We ran HSE12s on Zr2CuB2 (space group Cmmm) and found that its calculated band gap is 0.0 eV.
When Nb2Mg3O8 (space group #12) (uniaxial strain ∥ [001]: -4.5%, transverse dimensions constant) is calculated with HISS, the calculated band gap is 7.0 eV.
When FeSi-type RuSi (space group #198) ((001)-plane biaxial strain: +2.25%) is calculated with WC (remark: doubtful: the gap is so narrow that the bands may be crossed or inverted), the calculated band gap is 0.0 eV. As measured, unstrained RuSi (P213) has a band gap of 0.26 eV (electrical transport).
When GaAlMnTi (space group #139) is calculated with HSE06, the calculated band gap is 0.0 eV.
We ran LDA on BeCd2STe2 (space group I-4m2) and found that its calculated band gap is 0.9 eV.
When Au2CuPd2Sn (space group R3m) (on the lattice of Au2CuIn2Sn) is calculated with HSE06, the calculated band gap is 0.0 eV.
We ran AM05 on AlInGa4PAs5 (space group Pmm2) and found that its calculated band gap is 0.7 eV.
When NaLi5H4At2 (space group C222) is calculated with PBEsol, the calculated band gap is 2.8 eV.
When PdBaO3 (space group #186) (uniaxial strain ε = +2.4% along [11-20]) is calculated with HSE06, the calculated band gap is 3.3 eV.
We ran HSE06 on Hg4S2SeTe (space group #12) (same cell size and shape as Pb4S2SeTe) (remark: doubtful: a control may not isolate what it is meant to, or may not be quite as described) and found that its calculated band gap is 0.0 eV.
When PdNbTiHf (space group #35) is calculated with optB86b-vdW, the calculated band gap is 0.0 eV.
When Zr3CN2 (space group #189) is calculated with r2SCAN, the calculated band gap is 0.0 eV.
We ran DD-RSH-CAM on cubic K2CsSb ((001)-plane biaxial strain: -3%) and found that its calculated band gap is 1.7 eV. In experiments on K2CsSb (cubic, Fm-3m), the band gap is 1.0 eV (p-type photocathode).
When HfNi4 (space group I4/m) is calculated with HISS, the calculated band gap is 0.0 eV.
We ran r2SCAN0 on Pb3Se2Te (space group #44) (same cell size and shape as Hg3Se2Te) and found that its calculated band gap is 1.7 eV.
We ran vdW-DF3-opt2 on fluorite ZrO2 and found that its calculated band gap is 3.3 eV. When it is measured, the band gap is 6.1 eV (cubic, direct).